{"compound": "ZrGeO4", "space_group": "I41/a", "system": "+0.8% biaxial strain in the (100) plane", "method": "PET-OMAD-S (machine-learned potential)", "volume [Å³ per atom]": 10, "experiment": "unstrained ZrGeO4 (I41/a): volume 10.41 Å³/atom (diffraction)"}
{"compound": "monoclinic Hg₄SeS₂Te", "space_group": "Pm, monoclinic", "method": "BEEF-vdW", "volume [Å³ per atom]": 31}
{"compound": "CaGa2As2", "space_group": "R-3m", "method": "GGA-PBEsol", "volume [Å³ per atom]": 23}
{"compound": "trigonal As₃GaN₄", "space_group": "P3m1, trigonal", "method": "MACE-MPA-0 (machine-learned potential)", "volume [Å³ per atom]": 15}
{"compound": "monoclinic Ta-Ru-Pt compound TaRu₂Pt", "space_group": "C2/m, monoclinic", "method": "r²SCAN", "volume [Å³ per atom]": 15}
{"compound": "hexagonal CsY₂TlTe₄ (cesium yttrium thallium telluride)", "space_group": "P6̄m2, hexagonal", "method": "B3PW91", "volume [Å³ per atom]": 38}
{"compound": "Cd2Zn2S3Se", "space_group": "Pm", "method": "AM05", "volume [Å³ per atom]": 23}
{"compound": "WN2", "space_group": "Fd-3m", "system": "+1.2% biaxial strain in the (001) plane", "method": "GGA-PBEsol", "volume [Å³ per atom]": 26, "experiment": "unstrained WN2 (R-3m): volume 13.18 Å³/atom (diffraction)"}
{"compound": "monoclinic Ag₃P₁₁ (silver phosphide)", "space_group": "Cm, monoclinic", "method": "TM", "volume [Å³ per atom]": 20, "experiment": "volume 20.31 Å³/atom (diffraction)"}
{"compound": "monoclinic MgZn₄Se₃Te₂", "space_group": "Cm, monoclinic", "system": "(001) biaxial strain, ε = -2%", "method": "r²SCAN", "volume [Å³ per atom]": 25}
{"compound": "monoclinic Ti₂TaGe₃ (titanium tantalum germanide)", "space_group": "P2/m, monoclinic", "method": "r²SCAN", "volume [Å³ per atom]": 16}
{"compound": "triclinic MgHg₃Zn₂S₂Se₄", "space_group": "P1, triclinic", "method": "r²SCAN", "volume [Å³ per atom]": 25}
{"compound": "rhombohedral In₂Al₃P₂As₃", "space_group": "R3m, rhombohedral", "method": "GFN1-xTB (tight binding)", "volume [Å³ per atom]": 23}
{"compound": "tetragonal Ba-Ag-Sn compound BaAgSn₃", "space_group": "I4mm, tetragonal", "method": "r²SCAN+rVV10", "volume [Å³ per atom]": 28}
{"compound": "cubic Hf-Au-Al compound HfAuAl", "space_group": "F4̄3m, cubic", "method": "GGA-PBEsol", "volume [Å³ per atom]": 20}
{"compound": "tetragonal K₂NaNbSe₄ (potassium sodium niobium selenide)", "space_group": "I4̄2m, tetragonal", "method": "LDA", "volume [Å³ per atom]": 27}